DFT results

Crystal & Space group & System & Method & Remark & Theoretical direct band gap [eV] & measured \\
\hline
diamond cubic Si & Fd$\bar{3}$m, No. 227 & (111) slab, 15.8 Å film with H-terminated surfaces & r²SCAN & - & 1.941 & bulk Si (Fd-3m): smallest direct gap = 3.48 eV \\
MgGeN2 & P3m1 & (11-20) surface, 9.6 Å film & HSE06@PBE & - & 2.068 & MgGeN2 (Pna21): band gap = 4.28 eV (film, optical transmittance) \\
Sb$_{2}$SeTe$_{2}$ & R3m, No. 160 & 2D sheet, 3 monolayers & HSE06@PBE & - & 0.318 & bulk Sb2SeTe2 (alloy, R-3m): band gap = 0.24 eV (300 K, infrared transmission) \\
CsNC & Amm2, No. 38 & (010) slab, slab thickness = 17.2 Å & r2SCAN+D4 & - & 5.109 & - \\
3C-AlN & - & - & PBE0@PBE & - & 5.951 & AlN (F-43m): smallest direct gap = 5.93 eV (film, spectroscopic ellipsometry) \\
BiSbSeTe$_{2}$ & R3m, No. 160 & - & HSE06 & doubtful: the step to a band edge, which was taken from another method's bands, may not hold here & 0.202 & - \\
NaBiO$_{2}$ & P2$_{1}$/m, No. 11 & - & PBE & - & 1.798 & - \\
ordered Mg$_{0.5}$Cd$_{0.5}$I$_{2}$ & C2/m, No. 12 & 2D sheet, 1-layer & PBE+D3(BJ) & - & 2.533 & - \\